Calculations on AuSbTe [C2/c, monoclinic] with r²SCAN+rVV10 yield a net magnetization of 0.00 μ_B/atom. Calculations on Pd2P [P-62m, hexagonal] with r2SCAN meta-GGA yield a mass density of 9.39 g/cm^3, a decomposition energy ΔEd (compound minus competing phases) of 80 meV atom⁻¹, a cohesive energy of 4.29 eV/atom and a DOS at the Fermi level of 0.57 per eV per atom. Calculations on the neutral S vacancy in Zr2Sn2S7 [R-3m, rhombohedral] with r²SCAN+rVV10 yield a net moment change per monovacancy (ΔM_vac) of 0.00 Bohr magnetons. Calculations on Ba2PdBi(211) surface [Fm-3m, cubic] with r²SCAN+rVV10 yield a surface formation energy of 0.47 J m⁻². With VASP (HSE06 on PBE+U geometries), we obtain for Ba in 10 nm of Al9Ga11In16N36 an Et − Ev of 1.172 eV, a log10 of the Shockley–Read–Hall lifetime of -8.48 s and a log₁₀ IQE at 10 A/cm² of -0.0479 %. Calculations on ThSi2PoO8 [I-4m2] with r2SCAN meta-GGA yield a net magnetization of 0.00 μ_B/atom. With r2SCAN meta-GGA, we obtain for ThGeS [P4/nmm] an average volume per atom of 22.6 Å^3/atom. In experiments on ThGeS (I4/mmm), the volume is 22.18 Å³/atom (diffraction). With vdW-DF-cx, we obtain for Be4TeSe3 [R3m, rhombohedral] a mass density of 4.50 g/cm^3 and a decomposition energy ΔEd (compound minus competing phases) of 33 meV atom⁻¹. With r²SCAN+rVV10, we obtain for SrOsO5(011) surface [P212121, orthorhombic] a semilocal IP of 7.52 eV and a semilocal EA of 5.57 eV. Calculations on GaSb (dopant: Be, doping density: 10^20.7/cm³, growth: 700 °C at anion share 1) with HSE (33% exact exchange) with Kumagai-Oba correction yield an acceptor binding energy of 0.0107 eV. With r²SCAN+U, we obtain for NaVTeO6 [R3, rhombohedral] a mass density of 4.87 g/cm^3 and a decomposition energy ΔEd (compound minus competing phases) of 132 meV atom⁻¹. With r2SCAN meta-GGA, we obtain for antifluorite diiridium phosphide a ΔHf of -0.47 eV/atom. Calculations on the (001) surface of SrYGa2 [Pmmn] with DFT (PBE) yield a surface formation energy of 0.30 J m⁻². Calculations on V-phase Ti4Ni4Si7 with r2SCAN meta-GGA yield an average volume per atom of 12.8 Å^3/atom. Calculations on the (201) surface of Th4Rh4PbSn [P4/m] with r2SCAN meta-GGA yield an adsorption energy of N from the exchange-correlation functional chosen for this run of -1.19 eV. Calculations on titanium oxybromide [Pmmn, orthorhombic] with HSE06+D3 yield a maximum local magnetic moment of 0.68 Bohr magnetons, a saturation magnetization of 0.00 T and a ferromagnetic stabilization energy relative to the lowest competing magnetic order of -8 meV per magnetic atom. Calculations on Pr4Zn2P2O5 [P63mc] with HSE06 hybrid DFT (remark: 4f levels left out) yield a calculated direct gap Eg^dir of 2.05 eV. Calculations on Zr5CuSn3 [P63/mcm, hexagonal] with r2SCAN meta-GGA yield an average volume per atom of 21.1 Å^3/atom. With r²SCAN+rVV10, we obtain for the (110) surface of NbRuBi [F-43m] a surface formation energy of 1.91 J m⁻². With r2SCAN meta-GGA, we obtain for magnesium scandium selenide spinel an average volume per atom of 24.9 Å^3/atom. With r²SCAN+rVV10, we obtain for Cu3PSe2S2 [Pmn21, orthorhombic] a mass density of 4.99 g/cm^3, a decomposition energy ΔEd (compound minus competing phases) of 19 meV atom⁻¹ and a cohesive energy of 3.71 eV/atom. With VASP (mBJ), we obtain for 0.96 µm of Al3GaAsSb3, doped to 1e15 cm⁻³ (remark: an upper limit) a decimal logarithm of the current density due to tunnelling at breakdown of -20 A/cm². Calculations on a Σ5(210) W bicrystal with B and N at the boundary with DFT (PBE) yield an EGB of -2.94 J m⁻², a work of separation W_sep of 5.30 J m⁻², an E_seg (weakest-bound solute) of -3.37 eV and a grain boundary excess volume per unit area of 0.656 Å. With r²SCAN+rVV10, we obtain for KPtSb(0001) surface [P63/mmc, hexagonal] a work function φ of 1.87 eV.